{"formula": "Ga2B4AsSb5", "sg": "Pmm2", "xc": "r2SCAN meta-GGA", "volume [Å³ per atom]": 21}
{"formula": "In3Ga3Sb5As", "sg": "Pm", "xc": "HSE06 hybrid DFT", "mean electron effective mass [electron masses]": 0.03}
{"formula": "Sc9Al3SO2", "sg": "P-3m1", "xc": "r2SCAN meta-GGA", "density [g/cm³]": 3.341, "mean distance to the nearest neighbour [Å]": 2.396, "lattice constant a [Å]": 6.363, "lattice constant c [Å]": 7.791, "mean distance from the Sc site to its 2 nearest neighbours [Å]": 2.251}
{"formula": "CaSnS2", "sg": "Imma", "xc": "DFT-LDA", "remark": "doubtful: it includes the strain energy of another functional's geometry", "formation energy [eV per atom]": -1.5}
{"formula": "CrPt7", "sg": "I4/mmm", "xc": "WC", "density of states within about 0.2 eV of the Fermi level [states/eV per atom]": 1.420, "spin polarisation near the Fermi level [%]": 36.29, "largest spin moment on one atom [μB]": 2.614}
{"formula": "SnGeSi8", "sg": "Imm2", "xc": "r2SCAN meta-GGA", "volume [Å³ per atom]": 22}
{"formula": "VPtS3Se", "sg": "P3m1", "case": "spins ferromagnetic", "xc": "r2SCAN meta-GGA", "calculated band gap [eV]": 0.0}
{"formula": "SrCu3InSe4", "sg": "Ama2", "xc": "SevenNet-l3i5 (machine-learned potential)", "formation energy [eV per atom]": -0.7}
{"formula": "BiInSb2Te6", "sg": "C2", "case": "C2 order with 58% unlike pairs", "xc": "PET-OMAD-S (machine-learned potential)", "elastic Debye temperature [K]": 130.4}
{"formula": "MnPt2Sb", "sg": "Fm-3m", "xc": "GGA-PBEsol", "density of states within about 0.2 eV of the Fermi level [states/eV per atom]": 0.582, "mean Fermi velocity [10⁵ m/s]": 5.596, "spin polarisation near the Fermi level [%]": -14.75, "largest spin moment on one atom [μB]": 3.833}
{"formula": "Ba2Bi2S7", "sg": "Imma", "xc": "r2SCAN meta-GGA", "formation energy [eV per atom]": -0.9}
{"formula": "Ba2Al3FeO8", "sg": "P3", "xc": "HSE06 hybrid DFT", "density [g/cm³]": 4.179, "mean distance to the nearest neighbour [Å]": 1.912, "lattice constant a [Å]": 5.259, "lattice constant c [Å]": 8.951, "mean distance from the Fe site to its 4 nearest neighbours [Å]": 1.856}
{"formula": "Mg4SeSTe2", "sg": "Aem2", "xc": "r2SCAN meta-GGA", "remark": "without LO-TO splitting", "highest zone-center phonon frequency [cm⁻¹]": 327}
{"formula": "alpha-Zn3P2", "sg": "P42/nmc", "case": "-1% biaxial strain in the (001) plane", "xc": "r2SCAN meta-GGA", "volume [Å³ per atom]": 18, "experiment": "unstrained Zn3P2 (P42/nmc): volume = 18.59 Å³/atom (diffraction)"}
{"formula": "CuO (copper(II) oxide)", "sg": "P4/nmm", "xc": "SevenNet-0 (machine-learned potential)", "remark": "doubtful: it includes the strain energy of another functional's geometry", "energy relative to the Cmce structure [meV/atom]": 39.74}
{"formula": "Sr4Hf3O10", "sg": "I4/mmm", "xc": "MACE-MPA-0 (machine-learned potential)", "shear modulus (Hill average) [GPa]": 84.02, "Young's modulus (Hill average) [GPa]": 210.9, "elastic constant C11 [GPa]": 295.8, "elastic constant C12 [GPa]": 63.61, "elastic constant C13 [GPa]": 75.97, "elastic constant C33 [GPa]": 270.1}
{"formula": "rock-salt neptunium mononitride", "xc": "HSE06 hybrid DFT", "remark": "doubtful", "volume [Å³ per atom]": 15}
{"formula": "Mo2GaSi", "sg": "P63/mmc", "xc": "PET-OMAD-S (machine-learned potential)", "shear modulus (Hill average) [GPa]": 74.72, "Young's modulus (Hill average) [GPa]": 196.2, "elastic constant C11 [GPa]": 226.5, "elastic constant C12 [GPa]": 147.6, "elastic constant C13 [GPa]": 144.4, "elastic constant C33 [GPa]": 244.8}
{"formula": "HfMo5", "sg": "Cmmm", "xc": "r2SCAN+rVV10", "volume [Å³ per atom]": 16}
{"formula": "FrKLuAgCl6", "sg": "F-43m", "xc": "TM", "onset of strong absorption (10 per μm) [eV]": 4.591, "reflectance at 589 nm [%]": 9.577, "refractive index at 589 nm": 1.896, "extinction coefficient at 589 nm": 0.000, "refractive index at 193 nm": 2.222, "extinction coefficient at 193 nm": 1.161}
{"formula": "Ta2Ir", "sg": "I4/mmm", "case": "+2% uniaxial strain along [001]", "xc": "MS2", "density of states within about 0.2 eV of the Fermi level [states/eV per atom]": 0.878, "mean Fermi velocity [10⁵ m/s]": 4.225, "energy relative to the unstrained cell [meV/atom]": 5.195, "uniaxial stress, positive in tension [GPa]": 5.434}
{"formula": "GaAl4Sb2As3", "sg": "I-4m2", "xc": "SG4", "formation energy [eV per atom]": -0.2}
{"formula": "MgCdRh8Zn4Si2", "sg": "I4/mmm", "xc": "HSE06 hybrid DFT", "density of states within about 0.4 eV of the Fermi level [states/eV per atom]": 0.249}
{"formula": "VWTa2C4", "sg": "R-3m", "xc": "OFR2", "density of states within about 0.2 eV of the Fermi level [states/eV per atom]": 0.367}